Simulation summary

[HSEsol] monoclinic Bi₄MoWO₁₂ (C2, monoclinic): calculated band gap = 3.00 eV; vs experiment: Bi4MoWO12 (alloy, Pca21): band gap = 2.59 eV (diffuse reflectance)
[hybrid DFT (HSE06)] monoclinic KLiZnO₂ (C2/m, monoclinic): calculated widest gap near the Fermi level = 3.960 eV, calculated gap between filled and empty levels = 3.960 eV
[DFT (r2SCAN)] Ni7Sn (P-6m2): density of states within about 0.4 eV of the Fermi level = 1.123 states/eV per atom, spin polarisation near the Fermi level = -63.37 %, largest spin moment on one atom = 0.802 μB
[evGW0@r²SCAN] monoclinic MgHgZn₂Te₃Se (Cm, monoclinic): calculated band gap = 1.96 eV
[AM05] Pd7SnP2 (Fmmm): density of states within about 0.2 eV of the Fermi level = 0.466 states/eV per atom
[hybrid DFT (HSE06)] monoclinic Hf₂TiCu₄Si₄ (C2/m, monoclinic), neutral antisite Cu on the Si sublattice (Cu_Si) (next to 2 Cu, 4 Hf, 1 Si and 2 Ti), relative to the pure elements, supercell of 33 atoms (remark: doubtful: it includes the strain energy of another functional's geometry): formation energy = 1.05 eV
[OFR2] orthorhombic CaRhZn₂ (Cmcm, orthorhombic): density of states within about 0.4 eV of the Fermi level = 0.439 states/eV per atom
[hybrid DFT (HSE06)] orthorhombic Sc₃Hf₂ZrIr₆ (Cmmm, orthorhombic): calculated band gap = 0.00 eV